DFT results

ordered InP0.75Sb0.25 (#25) | rSCAN | calculated band gap: 0.26 eV
intermetallic YCu4Zn2 (#139), +0.75% biaxial strain in the (001) plane | hybrid DFT (HSE06) | lowest ω_opt(Γ) (< 0 if imaginary): 95.35 cm^-1
Cs4Cu4Te3Se (#8) | DFT-PBEsol | average high-frequency dielectric constant: 4.878 | zero-frequency electronic refractive index (directional average): 2.209
YHfTaO6 (P42nm) | DFT (r2SCAN) (remark: without LO-TO splitting) | ω_max(Γ): 826 cm^-1
CaPb2I6 (C2/m) | rVV10 | enthalpy of formation: -1.32 eV per atom
SnPbSeTe (#31) | r2SCAN+rVV10 | calculated band gap: 0.82 eV
LuAlCO (#166) | DFT (LDA) | conduction-band effective mass: 0.35 m_e
Mo2Al3 (P4/m) | PET-MAD-S 1.6 (machine-learned potential) | compression modulus: 156 GPa
barium magnesium oxide (BaMg3O4) (#221) | DFT-PBEsol | volume: 13.4 A^3/atom
intermetallic AuMn2Zn (#119) | DFT (r2SCAN) (remark: not the ground state) | enthalpy of formation: -0.14 eV per atom
intermetallic Pd4Au3Al (#139) | PET-OMat-S (machine-learned potential) | enthalpy of formation: -0.37 eV per atom
Ti2PdN (R3m) | DFT-PBEsol | enthalpy of formation: -1.25 eV per atom
titanium nitride (Ti2N) (#166), on the lattice of Hf2N | DFT-PBEsol | average nearest-neighbour interatomic distance: 2.133 Å | ⟨d⟩ from the Ti site to its 3 NNs: 2.133 Å
BeO (P63/m), at 6 GPa | DFT-PBEsol | volume: 7.9 A^3/atom; vs expt.: BeO (P63mc) at ambient pressure: volume 6.90 Å³/atom (diffraction)
YB2C2 (#140) | DFT (r2SCAN) | unit-cell parameter a: 5.331 Å | lattice parameter c: 7.199 Å | crystal density: 4.369 g/cm3 | average nearest-neighbour interatomic distance: 1.750 Å
hafnium oxide (Hf4O) (#221) | DFT (r2SCAN) | volume: 18.1 A^3/atom
intermetallic MnFeNiGa (#216) | hybrid DFT (HSE06) (remark: doubtful) | volume: 13.2 A^3/atom
sodium silver zinc sulfide (NaAgZnS2) (#156) | hybrid DFT (HSE06) | crystal density: 4.221 g/cm3 | average nearest-neighbour interatomic distance: 2.544 Å | unit-cell parameter a: 4.151 Å | lattice parameter c: 6.865 Å | ⟨d⟩ from the Ag site to its 7 NNs: 2.754 Å
ZnCd4In2S8 (I-4m2) | DFT-PBEsol | enthalpy of formation: -0.63 eV per atom
In2Al2AsSb3 (#25) | DFT (r2SCAN) (remark: without LO-TO splitting) | ω_max(Γ): 329 cm^-1
AlGa2P3Ge3S3 (P31m) | HISS | calculated band gap: 1.89 eV
rubidium potassium gold phosphide (RbKAuP) (#11) | AK13 | conduction-band effective mass: 0.49 m_e
scandium indium nitride (Sc5InN6) (#164) | DFT (LDA) (remark: doubtful: it includes the strain energy of another functional's geometry) | enthalpy of formation: -1.93 eV per atom
intermetallic TiTa2W (#123) | DFT (LDA) | density of electronic states g(E) within roughly 0.2 eV on either side of the Fermi level: 1.383 states/eV per atom | average band velocity magnitude at E_F: 4.237 10⁵ m/s